Calculated properties

Hf3O (space group Cmmm), (010) face | DFT-r2SCAN | E_vac − E_F: 3.87 eV
Lu5Pd4Zr10N20 (space group C2/m), (021) face | DFT-r2SCAN | E_vac − E_F: 3.57 eV
LaWB4 (space group Pbam), (010) face | DFT-r2SCAN | E_vac − E_F: 3.37 eV
HgIr2Se4 (space group P21/m), (001) surface | DFT-r2SCAN | E_vac − E_F: 5.13 eV
BaTa10C9 (space group P4/mmm), (001) face | DFT-r2SCAN | E_vac − E_F: 2.15 eV
Ir3Si2 (space group P-3m1), (01-12) face | DFT-r2SCAN | E_vac − E_F: 5.16 eV
GeTe2 (space group P-3m1), (01-12) surface | r²SCAN+rVV10 | E_vac − E_F: 5.17 eV
Zr2MnGe2 (space group P4/mbm), (310) face | DFT-r2SCAN | E_vac − E_F: 3.94 eV
yttrium hypocarbide electride (space group R-3m), (10-17) face | r²SCAN+rVV10 | E_vac − E_F: 2.95 eV; vs lab value: Y2C (R-3m): work function = 2.9 eV (polycrystal, photoelectron spectroscopy)
D019 Fe3Ge, (0001) face | DFT-r2SCAN | E_vac − E_F: 4.70 eV
Zr26N27 (space group Fm-3m), (100) face | DFT (LDA) | E_vac − E_F: 2.61 eV
Sm4Re3Al5 (space group P21/m), (010) face | DFT-r2SCAN | E_vac − E_F: 2.94 eV